Calculated properties

VCoSi (Pnma, #62), biaxially strained by +1.5% in the (001) plane
functional: GGA-PBEsol
cell length a: 5.980 Å
unit cell dimension b: 3.573 Å
length of lattice vector c: 6.677 Å
density: 6.424 g/cc
average nearest-neighbor distance: 2.319 Å
minimum first-shell coordination distance d$_{min}$ of Co: 2.231 Å
experiment: VCoSi (Pnma): a = 5.941 Å (powder, Guinier X-ray diffraction, on the paper's own axes)

LiAu2CuSe2 (P-6m2)
functional: GGA-PBEsol
V/N: 16.4 Å³ per atom

ZrPtS$_{4}$ (P2/m, #10), biaxially strained by +1.6% in the (100) plane
functional: PBE+D3(BJ)-ATM
calculated direct band gap: 0.841 eV

YSc3In3N7 (I4mm), +1.8% shear strain between [110] and [001]
functional: GGA-PBE
calculated direct band gap: 0.260 eV

cubic magnesium stannide
functional: r2SCAN+rVV10
remark: doubtful: the gap is so narrow that the bands may be crossed or inverted
calculated energy gap: 0.13 eV
experiment: band gap = 0.21 eV (antifluorite, 298 K)

Pb$_{2}$TeO$_{5}$ (C2/c, #15)
functional: GGA-PBEsol
cell length a: 13.01 Å
unit cell dimension b: 5.757 Å
length of lattice vector c: 7.557 Å
density: 8.783 g/cc
average nearest-neighbor distance: 2.055 Å
angle between the a and c axes of the conventional cell: 123.8 deg
experiment: density = 8.806 g/cm³ (ottoite, calculated from X-ray cell)

TiPb$_{2}$S$_{4}$Se$_{2}$ (P-3m1, #164)
functional: AM05
remark: doubtful: it includes the strain energy of another functional's geometry
formation enthalpy: -0.37 eV atom⁻¹

ZrMoS$_{3}$Te (P3m1, #156)
functional: rev-vdW-DF2
DOS near E$_{F}$ (about ±0.2 eV): 0.616 states/eV per atom

ScGa$_{4}$Al$_{3}$N$_{8}$ (Pm, #6), uniaxial strain ∥ [100]: -2%
functional: GGA-PBEsol
V/N: 11.3 Å³ per atom

SrPt$_{2}$As$_{2}$ (P4/nmm, #129), biaxially strained by -0.8% in the (100) plane
functional: PET-OMat-S (machine-learned potential)
energy relative to the unstrained structure: 1.241 meV/atom
mean in-plane normal stress in the tension-positive convention: -1.225 GPa

Ga$_{4}$PAsSb$_{2}$ (I-4, #82)
functional: LDA
compression modulus: 68 GPa

HfZrTi$_{2}$O$_{8}$ (P2, #3)
functional: GGA-PBEsol
V/N: 11.2 Å³ per atom